Simulation summary

L12 Pd<sub>3</sub>Fe; PET-OMat-S (machine-learned potential); bulk modulus: 145 GPa [measured: bulk modulus 188 GPa (atomically ordered cubic (Cu3Au type), single crystal, high-pressure single-crystal neutron diffraction)]
InAl2AsP2 [Cm]; DFT-PBE; bulk modulus: 70 GPa
CdCl2-type CdBr<sub>2</sub>; optB88-vdW; bulk modulus: 22 GPa
NaSrSn<sub>2</sub>O<sub>6</sub> [Cmmm]; MACE-MPA-0 (machine-learned potential); bulk modulus: 105 GPa
SrBaOsO4 [I4mm]; MACE-MPA-0 (machine-learned potential); bulk modulus: 117 GPa
HgZnS<sub>2</sub> [P3m1]; DFT-PBEsol; bulk modulus: 66 GPa
BaPbNb<sub>2</sub>O<sub>6</sub> [P4/mmm]; MACE-MPA-0 (machine-learned potential); bulk modulus: 167 GPa
Li2CdSnS4 [I-42m]; PBEsol+D3; bulk modulus: 45 GPa
HfNb3Si4 [Pmmm]; PET-OMAD-S (machine-learned potential); bulk modulus: 156 GPa
NbMo [Cmmm]; PET-OMAD-S (machine-learned potential); bulk modulus: 202 GPa
rock-salt LiCl; PBE+D3(BJ); bulk modulus: 40 GPa [measured: bulk modulus 31.53 GPa (298 K, adiabatic)]
TiTaSi<sub>2</sub> [P4/mmm]; PET-OMat-S (machine-learned potential); bulk modulus: 133 GPa
CuAu-ordered InGaP2 [P-4m2]; SevenNet-0 (machine-learned potential); bulk modulus: 66 GPa
cubic AlSb, in the GaSb lattice; DFT-PBE; bulk modulus: 51 GPa [measured: unstrained AlSb (F-43m): bulk modulus 58.2 GPa]
TiTaAl2 [C2/m]; MACE-MPA-0 (machine-learned potential); bulk modulus: 153 GPa
Ba<sub>2</sub>CaWSe<sub>6</sub> [I4/m]; PET-MAD-S 1.6 (machine-learned potential); bulk modulus: 51 GPa